Calculated properties

compound, space group, system, theory, remark, result, experimental value
hexagonal Mg₃Y₃RhAgZn, P-6, -, r2SCAN, -, calculated band gap E_g 0.0 eV, -
monoclinic CoCuF₆, C2/m, -, HSE06, -, largest on-site spin moment 3.251 μ_B, -
monoclinic Ga₂Al₂PSb₃, Cm, "(010) slab, 8.4 Å film", r2SCAN, -, γ_surf 0.6 J m⁻², -
Pd₂Ni, -, "film with its surfaces parallel to the (001) planes, about 12 Å thick ({110} on the underlying cubic axes)", PBEsol, -, lattice constant a 2.692 Å; b-axis lattice constant 3.667 Å; average distance from each atom to its closest neighbor 2.605 Å; z_max − z_min of the atomic positions 10.67 Å, -
triclinic ScSb₃Se₆, P1, "neutral Se-on-Sb antisite defect (Se_Sb) (site 2 of 3), 30-atom cell, from the pure elements", optB86b-vdW, doubtful: it includes the strain energy of another functional's geometry, ΔE_f 1.6 eV, -
monoclinic In₂GaTeSe₂, Cm, -, r2SCAN+D4, -, calculated band gap E_g 0.9 eV, -
hexagonal TiRhAs, P-62m, "(10-10) slab, 16.7 Å film", r2SCAN, -, D(E) averaged from about 0.2 eV below to about 0.2 eV above E_F 0.668 states/eV per atom, -
rhombohedral Zr₂ZnN, R-3m, "(11-20) slab, 8.1 Å film", r2SCAN, -, γ_surf 1.9 J m⁻², -
tetragonal Pt₄Cu₅, I4/mmm, -, MEAM (force field), -, elastic stiffness coefficient c44 64.79 GPa; Poisson's ratio ν_H in the Hill approximation 0.372; longitudinal wave velocity of the polycrystalline aggregate 4.035 km/s; polycrystalline shear wave velocity 1.821 km/s; θ_D from elastic constants 257.6 K, -
triclinic CsMnTe₂, P-1, "Mg at the Mn position (Mg_Mn), 1 in 8", r2SCAN, -, lattice constant a 3.963 Å; b-axis lattice constant 7.345 Å; c 10.72 Å; average distance from the dopant site to its 5 nearest neighbors 2.883 Å; relative change in volume per atom 0.495 %, -
Cr2Mn3Al, P4/mmm, "(101) surface, 10.6 Å film", PBEsol, doubtful, γ_surf 3.4 J m⁻², -
tetragonal MgSc₃Au₂, P4/mmm, -, PBEsol, -, compression modulus 76 GPa, -
cubic CaInF₆, Fm-3m, "(001) slab, 17.2 Å film", LDA, -, D(E) averaged from about 0.2 eV below to about 0.2 eV above E_F 1.817 states/eV per atom, -
Sr6AlGaO2, Fm-3m, -, r2SCAN, -, calculated density 3.993 g/cm^3; average distance from each atom to its closest neighbor 2.785 Å; lattice constant a 10.29 Å; average distance d_avg from Ga to the 12 nearest atoms 3.637 Å; average distance d_avg from Al to the 12 nearest atoms 3.637 Å, -
rhombohedral MgY₃N, R-3c, "(10-10) slab, 7.9 Å film", HSE06, doubtful: it includes the strain energy of another functional's geometry, γ_surf 1.2 J m⁻², -
AlGeP, P3m1, "(11-20) surface, 3.9 Å film", r2SCAN, -, valence band maximum below the vacuum level 5.5 eV, -
tetragonal Hf₄VN₄, I4/m, "(110) slab, 19.5 Å film", r2SCAN+SOC, -, D(E) averaged from about 0.2 eV below to about 0.2 eV above E_F 0.401 states/eV per atom, -
CaAu4Cd2, I4/mmm, "(100) surface, 10.6 Å film", r2SCAN+SOC, doubtful, D(E) averaged from about 0.2 eV below to about 0.2 eV above E_F 0.373 states/eV per atom, -
monoclinic Ta₂W₂Se₇Te, Pm, "neutral Se self-interstitial (Seᵢ), 24-atom cell, from the pure elements", rev-vdW-DF2, doubtful: it includes the strain energy of another functional's geometry, ΔE_f 2.1 eV, -
tetragonal Ba₂CaCu₂ZnO₆, P4/mmm, "(101) slab, 3.7 Å film", r2SCAN, -, γ_surf 0.8 J m⁻², -
cubic Mn₂FeSn, F-43m, "neutral Fe vacancy (V_Fe), 32-atom cell", r2SCAN, -, D(E) averaged from about 0.4 eV below to about 0.4 eV above E_F 0.749 states/eV per atom; spin polarization near E_F -48.89 %; net spin magnetic moment per cell 73.96 μ_B; largest on-site spin moment 3.706 μ_B, -
monoclinic MgZnW₂O₈, P2, -, r2SCAN, -, conduction-band effective mass 1.78 mₑ, -
rhombohedral Ag₃Cu₂Al₃, R3m, "(11-20) slab, 4.2 Å film", r2SCAN, -, average distance from each atom to its closest neighbor 2.572 Å; vertical distance between the film's topmost and bottommost nuclei 2.905 Å; shortest interatomic distance 2.315 Å, -
orthorhombic BaSrAu₄, Immm, "(100) slab, 7.1 Å film", r2SCAN, -, γ_surf 0.8 J m⁻², -
rhombohedral BiAlF₆, R-3, "Sn at the Bi position (Sn_Bi), 1 in 4", r2SCAN+rVV10, -, net spin magnetic moment per cell 1 μ_B; largest on-site spin moment 0.304 μ_B, -
tetragonal CaNiCuSi₂, I-4m2, "neutral Cu vacancy (V_Cu), 25-atom cell, from the pure elements", SevenNet-l3i5 (machine-learned potential), -, ΔE_f 0.8 eV, -
orthorhombic Ag₂PO₄, Fddd, "As at the P position (As_P), 1 in 6", BEEF-vdW, -, D(E) averaged from about 0.4 eV below to about 0.4 eV above E_F 0.390 states/eV per atom, -
Sr2SnO4, Cmce, "(110) surface, 13.0 Å film", LDA, -, CBM depth below vacuum 3.2 eV, -
Y4Au3Zn, P4/mmm, -, vdW-DF-cx, -, D(E) averaged from about 0.2 eV below to about 0.2 eV above E_F 0.625 states/eV per atom, -
orthorhombic CrRu₃, Pmmn, "(001) slab, 13.8 Å film", HSE06, -, D(E) averaged from about 0.2 eV below to about 0.2 eV above E_F 0.681 states/eV per atom, -
orthorhombic antiperovskite Ba₃SiO, -, -, HISS, -, calculated band gap E_g 0.8 eV, "band gap = 0.62 eV (orthorhombic inverse perovskite, ceramic, 300 K, diffuse reflectance)"
LaPtI, -, "Te substituting for I in a sheet, 1 in 8", HSE06, -, calculated largest eigenvalue gap in the neighborhood of the Fermi level 0.780 eV; calculated gap between the highest occupied and lowest unoccupied levels 0.116 eV; net spin magnetic moment per cell 1 μ_B; largest on-site spin moment 0.077 μ_B, -